First-principles data

| Crystal | Symmetry | Method | Average volume per atom [Å^3/atom] | experimental value |
|---|---|---|---|---|
| AgSbS2 | Pnma | DFT (r2SCAN) | 23.8 | AgSbS2 (C2/c): volume 23.17 Å³/atom (diffraction) |
| Li3TbBi2 | P-3m1 | DFT (r2SCAN) | 22.9 | volume 22.48 Å³/atom (200 K, diffraction) |
| Hf5CN4 | C2/m | MACE-MPA-0 (machine-learned potential) | 11.8 | - |
| La2In | Pnma | DFT (PBEsol) | 31.1 | - |
| Pt6Al3In5Si | R3 | hybrid DFT (HSE06) | 18.3 | - |
| Cd4ZnHgS3Te3 | Cm | DFT (r2SCAN) | 29.0 | - |
| Ca4ZnCdSi2 | P4/mmm | DFT (r2SCAN) | 24.2 | - |
| Y2Ru4BCP2 | C2/m | r2SCAN+SOC | 14.8 | - |